Simulation summary

PBE gives the (010) surface of HfTi2Si3C6 in Cm (14.5 Å film) an ionization energy of 4.2 eV.
HSE06@PBE predicts that a sheet of HfSSe in P3m1 (2 layers) (remark: doubtful) has an ionization energy of 6.2 eV.
PBEsol predicts that the (11-20) surface of MnZnSe2 in P3m1 (8.1 Å film) has an ionization energy of 5.0 eV.
PBE+D3 predicts that a two-dimensional (2D) nanosheet of Bi₂Te₂S in R3m, No. 160 (2 layers thick) (remark: doubtful) has an ionization energy of 4.6 eV.
HSE06@PBE predicts that a (0001)-oriented slab of SiO₂ (approximately 7 Å thick) has an ionization energy of 9.8 eV.
PBEsol predicts that the (11-20) surface of PbCdTe2 in R-3m (4.4 Å film) has an ionization energy of 4.9 eV.
PBEsol predicts that a (112̄0)-oriented InNaSe₂ surface in R3̄m, No. 166 (7.9 Å thick film) has an ionization energy of 5.5 eV.
PBEsol gives a (112̄0)-oriented Mg₃P₂ surface in P3̄m1, No. 164 (6.2 Å thick film) an ionization energy of 4.7 eV.
WC gives a (112̄0)-oriented In₂CTe surface in R3m, No. 160 (3.9 Å thick film) an ionization energy of 5.0 eV.
r2SCAN gives a (010)-oriented Ge₂BiSbTe₅ surface in Cm, No. 8 (12.1 Å thick film) an ionization energy of 4.6 eV.
RPBE predicts that a (010)-oriented ZnPbS₂ surface in Cm, No. 8 (7.6 Å thick film) (remark: doubtful: the cells may differ in a second way, such as a distortion that only some of them made, so their differences needn't come from the stated change) has an ionization energy of 5.2 eV.
PBE predicts that a (112̄0)-oriented Hg₄MgS₅ surface in R3m, No. 160 (6.3 Å thick film) has an ionization energy of 5.7 eV.
HSEsol predicts that the (11-20) surface of Al3NPAs in P3m1 (3.7 Å film) has an ionization energy of 6.1 eV.
WC predicts that the (0001) surface of alpha-quartz GeO2 in P3221 (9.6 Å film) has an ionization energy of 8.2 eV.
HSE06@PBE gives a (010)-oriented Bi₃SbS₃Te₃ surface in Cm, No. 8 (4.2 Å thick film) an ionization energy of 5.6 eV.
WC gives a (0001)-oriented AlGaO₃ surface in R3̄, No. 148 (8.9 Å thick film) an ionization energy of 6.7 eV.
PBEsol gives a (001)-oriented TiO₂-II surface in Pbcn, No. 60 (7.3 Å thick film) an ionization energy of 6.7 eV. As measured, TiO2 (P42/mnm) has an ionisation energy of 7.36 eV (single crystal, (001) face, photoelectron spectroscopy).
PBEsol gives a (100)-oriented AgThPO surface in P4/nmm, No. 129 (4.0 Å thick film) an ionization energy of 4.0 eV.
r2SCAN predicts that the (100) surface of In5N4As in Imm2 (5.5 Å film) has an ionization energy of 5.1 eV.
PBEsol gives a (0001)-oriented beta-Si₃N₄ surface (5.8 Å thick film) an ionization energy of 6.2 eV.
HSE06@PBE gives a (110)-oriented thortveitite-type In₂Ge₂O₇ surface (16.0 Å thick film) an ionization energy of 8.8 eV.
rev-vdW-DF2 gives a two-dimensional (2D) nanosheet of Sn₃MgO₄ in I4mm, No. 107 (1 ML) (remark: doubtful) an ionization energy of 5.4 eV.
LDA predicts that a (010)-oriented AlIn₃As₄ surface in Cm, No. 8 (8.4 Å thick film) has an ionization energy of 5.2 eV.
r2SCAN gives the (0001) surface of CaMg2Bi2 in P-3m1 (15.2 Å film) an ionization energy of 3.9 eV.
HSE06@PBE predicts that a two-dimensional (2D) nanosheet of GaInSe₂ in P6₃mc, No. 186 (2 layers thick) (remark: doubtful) has an ionization energy of 5.8 eV.
HSEsol predicts that a (100)-oriented La₄N₂Se₃ surface in Pnnm, No. 58 (7.2 Å thick film) has an ionization energy of 5.7 eV.
revPBE+D3(BJ) gives a two-dimensional (2D) nanosheet of 4H-SnS₂ in P6₃mc, No. 186 (1 ML) an ionization energy of 7.0 eV. In the lab, SnS2 (P-3m1) shows an ionisation energy of 6.44 eV (single crystal, 300 K, slight surface contamination, possible band bending, XPS).
PBE gives the (100) surface of Li2AgSb in Cmcm (8.1 Å film) an ionization energy of 3.4 eV.
HSEsol gives a (101̄0)-oriented WTeO₆ surface in R3̄, No. 148 (4.4 Å thick film) an ionization energy of 10.1 eV.
HSE06@PBE predicts that a (112̄0)-oriented AgLaO₂ surface in R3̄m, No. 166 (5.7 Å thick film) has an ionization energy of 4.9 eV.
r2SCAN gives the (11-20) surface of Si2CGe in R3m (3.4 Å film) an ionization energy of 5.0 eV.
PBEsol+D3(BJ) predicts that a (100)-oriented Al₃PAs₂ surface in I4̄m2, No. 119 (4.0 Å thick film) has an ionization energy of 5.6 eV.